DFT results

Cd2SSe in R-3m by PBE (remark: doubtful) -> density of states within about 0.2 eV of the Fermi level 0.103 states/eV per atom
C5Nb2Ta3 in #12 by MS2 -> density of states within about 0.2 eV of the Fermi level 0.340 states/eV per atom
AlLaO6Sc2 in #123 by r²SCAN (remark: doubtful) -> density of states within about 0.2 eV of the Fermi level 0.152 states/eV per atom
Ni3Au3InSn in Pmm2 by LAK -> density of states within about 0.2 eV of the Fermi level 0.636 states/eV per atom, spin polarisation near the Fermi level -40.96 %, largest spin moment on one atom 0.920 μB
MoIr in R-3m by PBE -> density of states within about 0.2 eV of the Fermi level 0.823 states/eV per atom, mean Fermi velocity 6.165 10⁵ m/s
L12 FePd3 in Pm-3m by optB88-vdW -> density of states within about 0.2 eV of the Fermi level 0.805 states/eV per atom, mean Fermi velocity 3.067 10⁵ m/s, spin polarisation near the Fermi level -47.66 %, largest spin moment on one atom 3.332 μB [measured: ordered moment 2.73 μB (ordered AuCu3 type, for Fe)]
C4Ta3Ti3 in #156 by LDA -> density of states within about 0.2 eV of the Fermi level 0.691 states/eV per atom, largest spin moment on one atom 0.000 μB
C15 HfV2, +2% biaxial strain in the (001) plane, other dimensions held by PBEsol -> density of states within about 0.2 eV of the Fermi level 2.321 states/eV per atom, energy relative to the unstrained cell 11.46 meV/atom, mean in-plane stress, positive in tension 5.613 GPa
In2O in #224 by rSCAN -> density of states within about 0.2 eV of the Fermi level 0.416 states/eV per atom
Pt2Se6Zr in #164, +1% uniaxial strain along [1-100] by PBE+D3(BJ) -> density of states within about 0.2 eV of the Fermi level 0.150 states/eV per atom, energy relative to the unstrained cell 0.800 meV/atom, uniaxial stress, positive in tension 1.201 GPa
Fe3Ni5 in Pmm2, +1% biaxial strain in the (001) plane by LDA -> density of states within about 0.2 eV of the Fermi level 1.061 states/eV per atom, spin polarisation near the Fermi level -65.14 %, largest spin moment on one atom 2.606 μB
NbO3Sr in #63, at 5 GPa by revPBE -> density of states within about 0.2 eV of the Fermi level 0.336 states/eV per atom
CaCu2Sb2Sr in #164 by PBE (remark: doubtful) -> density of states within about 0.2 eV of the Fermi level 0.068 states/eV per atom
HfSe2SnTe2 in #6, +2.4% biaxial strain in the (100) plane, other dimensions held by rev-vdW-DF2 (remark: doubtful) -> density of states within about 0.2 eV of the Fermi level 0.351 states/eV per atom
WC-type MoN by rev-vdW-DF2 -> density of states within about 0.2 eV of the Fermi level 0.553 states/eV per atom, mean Fermi velocity 6.199 10⁵ m/s, energy relative to the NiAs type structure 85.29 meV/atom
NbZrS2Te2, sheet by PBEsol -> density of states within about 0.2 eV of the Fermi level 0.574 states/eV per atom
MoS2Se2Ti in #156 by rVV10 (remark: doubtful) -> density of states within about 0.2 eV of the Fermi level 0.194 states/eV per atom
Ag5AuSn2 in #38, on the lattice of Cu5AuSn2 by PBE -> density of states within about 0.2 eV of the Fermi level 0.223 states/eV per atom
LuMn2O6Sc in #164 by LDA -> density of states within about 0.2 eV of the Fermi level 0.147 states/eV per atom, spin polarisation near the Fermi level -30.73 %, largest spin moment on one atom 3.107 μB
TaZr in #65 by PBEsol -> density of states within about 0.2 eV of the Fermi level 1.651 states/eV per atom, mean Fermi velocity 4.249 10⁵ m/s, shear modulus (Hill average) 33.47 GPa, Young's modulus (Hill average) 93.10 GPa, Poisson's ratio (Hill average) 0.391, longitudinal speed of sound in a polycrystal 4.006 km/s
HgLiMg2 in #225 by PBE+D3(BJ) -> density of states within about 0.2 eV of the Fermi level 0.248 states/eV per atom, mean Fermi velocity 11.21 10⁵ m/s
CN3Nb2Ti2 in #47, +1% biaxial strain in the (100) plane by RPBE (remark: doubtful: the k-mesh, or the interpolation on it, may be too coarse) -> density of states within about 0.2 eV of the Fermi level 0.405 states/eV per atom
Ag2Cu3PdSn2 in #6 by PBE -> density of states within about 0.2 eV of the Fermi level 0.314 states/eV per atom
TiP in P63/mmc by rSCAN -> density of states within about 0.2 eV of the Fermi level 0.358 states/eV per atom
Pt2Si3 in #194, -1% uniaxial strain along [1-100] by PBE -> density of states within about 0.2 eV of the Fermi level 0.307 states/eV per atom, energy relative to the unstrained cell 0.454 meV/atom, uniaxial stress, positive in tension -0.922 GPa
Ag3Au3Sn2 in #6 by r²SCAN -> density of states within about 0.2 eV of the Fermi level 0.261 states/eV per atom
HINi in #194 by LDA (remark: doubtful) -> density of states within about 0.2 eV of the Fermi level 0.404 states/eV per atom
S2Se2TaW in #156, +0.75% uniaxial strain along [11-20] by optB88-vdW -> density of states within about 0.2 eV of the Fermi level 0.435 states/eV per atom
Ga2MnO6Si in #187 by TPSS -> density of states within about 0.2 eV of the Fermi level 0.148 states/eV per atom, spin polarisation near the Fermi level 4.76 %, largest spin moment on one atom 4.048 μB
GeRh in #216 by PBEsol -> density of states within about 0.2 eV of the Fermi level 0.410 states/eV per atom, mean Fermi velocity 8.098 10⁵ m/s
MoNbSi6W in #44, at 2 GPa by PBE -> density of states within about 0.2 eV of the Fermi level 0.254 states/eV per atom
Pt2Mo-type VNi2 in Immm, at 4.5 GPa by LDA (VWN) -> density of states within about 0.2 eV of the Fermi level 0.874 states/eV per atom, mean Fermi velocity 3.438 10⁵ m/s